Computed values

K2I3Br (space group C2/m)
functional: MACE-MPA-0 (machine-learned potential)
cell volume per atom: 52.8 A^3/atom

gallium monochloride (space group C2/m)
functional: PET-OMAD-S+D3(BJ) (machine-learned potential)
cell volume per atom: 25.3 A^3/atom

intermetallic Cs2PdBi2 (space group Cmcm)
functional: PET-OMat-S (machine-learned potential)
cell volume per atom: 43.5 A^3/atom

intermetallic Nb2WMo6 (space group C2/m)
functional: GGA-PBEsol
cell volume per atom: 15.8 A^3/atom

L21-AlNi2Ti
functional: MACE-MPA-0 (machine-learned potential)
cell volume per atom: 12.7 A^3/atom

In3GaTe10 (space group Cm)
functional: HSE06+D3
cell volume per atom: 34.9 A^3/atom

BiTeSe4 (space group P-1)
functional: rVV10
cell volume per atom: 28.8 A^3/atom

TaTiV3W (space group R3m)
functional: GGA-PBEsol
cell volume per atom: 15.0 A^3/atom

CdHg4S4Se (space group P1)
functional: GGA-PBEsol
cell volume per atom: 26.0 A^3/atom

intermetallic Rb4Al5In (space group Imm2)
functional: HSE06 hybrid DFT
cell volume per atom: 33.5 A^3/atom

C3Ge3Sn2 (space group Fmm2)
functional: r2SCAN meta-GGA
cell volume per atom: 16.4 A^3/atom

Au4Ba2GeS4Se4Si (space group P2)
functional: HSE06 hybrid DFT
cell volume per atom: 26.9 A^3/atom

Cd2Sn4SeS5 (space group Amm2)
functional: rev-vdW-DF2
cell volume per atom: 23.9 A^3/atom

Mg2CdHgSe4 (space group Cm)
functional: PET-OMAD-S (machine-learned potential)
cell volume per atom: 27.3 A^3/atom

Ag2SSnTe2 (space group Cmc21)
functional: PET-OMAD-S (machine-learned potential)
cell volume per atom: 29.1 A^3/atom

titanium zinc germanide Ti2ZnGe3 (space group Amm2)
functional: r2SCAN meta-GGA
cell volume per atom: 15.7 A^3/atom

rhombohedral antimony (space group R-3m)
functional: PET-OMAD-S (machine-learned potential)
cell volume per atom: 29.8 A^3/atom
experiment: volume = 30.20 Å³/atom (diffraction)

NiSe (space group P63/m)
functional: r2SCAN meta-GGA
cell volume per atom: 21.2 A^3/atom
experiment: NiSe (P63/mmc): volume = 15.55 Å³/atom (diffraction)

FeCoSn4 (space group I422)
functional: PET-OMat-S (machine-learned potential)
cell volume per atom: 19.0 A^3/atom

intermetallic Ir5Rh4 (space group I4/mmm)
functional: r2SCAN meta-GGA
cell volume per atom: 14.0 A^3/atom

intermetallic YIrBi (space group P-62m)
functional: r2SCAN meta-GGA
cell volume per atom: 22.4 A^3/atom

H2Ra2S (space group I4/mmm)
functional: r2SCAN meta-GGA
cell volume per atom: 25.2 A^3/atom

intermetallic Co2NiAl5 (space group I4mm)
functional: r2SCAN meta-GGA
cell volume per atom: 12.4 A^3/atom

intermetallic Ir5RhSn8 (space group P1)
functional: GGA-PBEsol
cell volume per atom: 19.7 A^3/atom

BrIK (space group C2/m)
functional: WC
cell volume per atom: 44.6 A^3/atom

intermetallic InSn (space group Pmmn)
functional: r2SCAN meta-GGA
cell volume per atom: 26.9 A^3/atom

WTiO4 (space group P21212)
functional: MACE-MPA-0 (machine-learned potential)
cell volume per atom: 11.3 A^3/atom

HfNiSi3 (space group Cmmm)
functional: r²SCAN+rVV10+SOC
cell volume per atom: 14.6 A^3/atom

intermetallic MoPd2 (space group R-3m)
functional: MEAM (force field)
cell volume per atom: 15.0 A^3/atom

scheelite SrWO4 (space group I41/a)
functional: r2SCAN meta-GGA
cell volume per atom: 14.7 A^3/atom

intermetallic Ni6Sn4InBi (space group Amm2)
functional: SevenNet-l3i5 (machine-learned potential)
cell volume per atom: 17.9 A^3/atom

B1 potassium chloride
functional: GGA-PBEsol
cell volume per atom: 30.1 A^3/atom
experiment: volume = 30.94 Å³/atom (diffraction)